{"formula": "tetragonal BiOBr", "case": "freestanding sheet, layer count 1", "xc": "MACE-MPA-0+D3(BJ) (machine-learned potential)", "cleavage energy E_cl [J m⁻²]": 0.4}
{"formula": "RhAuPb4(100) surface", "sg": "I422, #97", "case": "slab thickness = 10.4 Å", "xc": "DFT (LDA)", "work function φ [eV]": 4.0}
{"formula": "Ti8Si7Ge", "sg": "C2/m, #12", "case": "Ga_{Si} center (site 2 of 5), 1 of 14 replaced", "xc": "DFT-r2SCAN", "near-Fermi-level density of states (DOS, window half-width ≈ 0.4 eV) [states/eV per atom]": 0.535}
{"formula": "MgZnO2", "sg": "Pmn21, #31", "experiment": "Mg0.5Zn0.5O (alloy): band gap 4.5 eV (film, metastable solid solution)", "xc": "PW91", "calculated E_gap [eV]": 2.0}
{"formula": "InAl3O6", "sg": "R3", "case": "neutral Al vacancy (site 1 of 3), 40-atom cell, from the pure elements", "xc": "WC", "remark": "doubtful: it includes the strain energy of another functional's geometry", "defect formation energy [eV]": 11.8}
{"formula": "TaB", "case": "(110)-oriented film, ~11 Å thick, outermost Ta replaced by Hf", "xc": "DFT-PBE", "near-Fermi-level density of states (DOS, window half-width ≈ 0.2 eV) [states/eV per atom]": 0.447}
{"formula": "GeSi3(100) surface", "sg": "Fmm2, #42", "case": "9.7 Å layer with hydrogen surface passivation", "xc": "DFT (LDA)", "valence band maximum below the vacuum level [eV]": 4.5}
{"formula": "β-BiI", "case": "Te_{I} center (site 2 of 2), 1 of 12 replaced", "xc": "DFT (LDA)", "remark": "doubtful: the moment doesn't fit the electron count, so bands are partly filled on this k-mesh", "net spin magnetic moment per cell [Bohr magnetons]": 0.513, "maximum site-projected spin moment [Bohr magnetons]": 0.275}
{"formula": "Cs2LiGaF6", "sg": "P-3m1, #164", "case": "neutral V_{Cs} center, 30-atom host supercell", "xc": "PBEsol+D3(BJ)", "net spin magnetic moment per cell [Bohr magnetons]": 1, "maximum site-projected spin moment [Bohr magnetons]": 0.063}
{"formula": "Sn2Si3GeN8", "sg": "Pm, #6", "case": "neutral V_{N} center (site 3 of 8), 28-atom host supercell", "xc": "DFT-PBEsol", "calculated energy gap between occupied and unoccupied states [eV]": 0.000}
{"formula": "Na2Ga2Si3GeO12", "sg": "P1, #1", "xc": "DFT-PBEsol", "formation enthalpy [eV/atom]": -2.4}
{"formula": "TiH", "sg": "Fm-3m, #225", "xc": "DFT-r2SCAN", "near-Fermi-level density of states (DOS, window half-width ≈ 0.4 eV) [states/eV per atom]": 0.752}
{"formula": "NbMoSe4", "sg": "Pmma, #51", "case": "Fe_{Nb} center, with 25% iron", "xc": "DFT-PBEsol", "near-Fermi-level density of states (DOS, window half-width ≈ 0.4 eV) [states/eV per atom]": 0.442, "DOS spin polarization near E_F [%]": 13.06, "net spin magnetic moment per cell [Bohr magnetons]": 0.654, "maximum site-projected spin moment [Bohr magnetons]": 0.931}
{"formula": "Mn3NiF8", "sg": "P2/m", "xc": "DFT-PBEsol", "maximum site-projected spin moment [Bohr magnetons]": 4.410}
{"formula": "PbGe3STe2Se", "sg": "Pm, #6", "xc": "DFT-PBE", "remark": "doubtful: it includes the strain energy of another functional's geometry", "E_mix (ref. PbGe3SSe3 and PbGe3STe3, both Pm) [meV per atom]": -9.260}
{"formula": "cubic NbC(110) surface", "case": "slab thickness = 11.0 Å", "experiment": "NbC (Fm-3m): mean surface energy 2.35 J/m²", "xc": "DFT-PBEsol", "specific surface energy [J m⁻²]": 3.4}
{"formula": "GaAlN2", "case": "(11-20)-oriented film, ~8 Å thick, outermost Al replaced by In", "xc": "DFT-PBEsol", "valence band maximum below the vacuum level [eV]": 5.5}
{"formula": "MoW2S6", "case": "neutral V_{Mo} center in a sheet, 36-atom host supercell", "xc": "DFT-r2SCAN", "electron affinity [eV]": 5.5}
{"formula": "Ta3NbN4O4", "sg": "Cm", "case": "Mo substituting for Ta (site 1 of 3), 1 in 12", "xc": "HSE06@PBE", "calculated energy gap between occupied and unoccupied states [eV]": 1.529, "net spin magnetic moment per cell [Bohr magnetons]": 1, "maximum site-projected spin moment [Bohr magnetons]": 0.722}
{"formula": "CsCl-type TlI", "sg": "Pm-3m, #221", "case": "neutral I_{i} center, 32-atom host supercell", "xc": "revTPSS", "remark": "doubtful", "net spin magnetic moment per cell [Bohr magnetons]": 0.333, "maximum site-projected spin moment [Bohr magnetons]": 0.082}
{"formula": "In", "case": "(001) film, about 9 Å thick", "xc": "DFT-PBE", "work function φ [eV]": 3.9}
{"formula": "SnSi2Ge3", "sg": "Imm2", "xc": "PET-OMat-S+D3(BJ) (machine-learned potential)", "remark": "without LO-TO splitting", "top zone-centre optical mode [1/cm]": 398}
{"formula": "Hf2SSeTe2", "sg": "Cm", "case": "neutral Te interstitial, 36-atom cell", "xc": "DFT (LDA)", "near-Fermi-level density of states (DOS, window half-width ≈ 0.4 eV) [states/eV per atom]": 0.191}
{"formula": "MgZn3O4", "sg": "P-43m, #215", "case": "Cu_{Zn} center, 1 of 12 replaced", "xc": "BLYP+D3", "net spin magnetic moment per cell [Bohr magnetons]": 1, "maximum site-projected spin moment [Bohr magnetons]": 0.550}
{"formula": "GdCl3(0001) surface", "sg": "P63/m, #176", "case": "slab thickness = 4.0 Å", "xc": "DFT-PBEsol", "mean nearest-neighbor separation [Å]": 2.687, "film thickness t from the outermost nuclear positions [Å]": 2.990, "shortest interatomic distance [Å]": 2.687}
{"formula": "β-MoNi4(001) surface", "case": "slab thickness = 5.3 Å", "xc": "DFT (LDA)", "remark": "doubtful: it includes the strain energy of another functional's geometry", "specific surface energy [J m⁻²]": 3.2}
{"formula": "InAlS3", "sg": "R3c", "xc": "DFT-PBE", "volume per atom [Å³/atom]": 20}
{"formula": "GeS2", "sg": "P42/nmc", "experiment": "GeS2 (I-42d): volume 22.88 Å³/atom (diffraction)", "xc": "PBE+D3(BJ)", "volume per atom [Å³/atom]": 22}
{"formula": "PtCuAl3", "sg": "P3m1, #156", "xc": "EAM (force field)", "remark": "doubtful: it relaxed to a cell whose proportions differ from the given one's by over 8%", "elastic stiffness coefficient c44 [GPa]": 21.77, "Poisson's ratio (Voigt–Reuss–Hill average)": 0.431, "longitudinal wave velocity of the polycrystalline aggregate [km/s]": 3.818, "transverse sound velocity v_t of the polycrystalline aggregate [km/s]": 1.329, "Debye temperature from elastic wave velocities [K]": 179.3}
{"formula": "Cd5S4Se", "sg": "Imm2", "case": "(100) surface, 8.3 Å film", "xc": "DFT-r2SCAN", "specific surface energy [J m⁻²]": 0.4}
{"formula": "Mg6SeTe5", "sg": "Cm, #8", "xc": "DFT-PBEsol", "formation enthalpy [eV/atom]": -0.9}
{"formula": "In2SeS", "sg": "P-3m1, #164", "case": "freestanding sheet, layer count 2", "xc": "DFT (LDA)", "calculated E_gap [eV]": 1.0}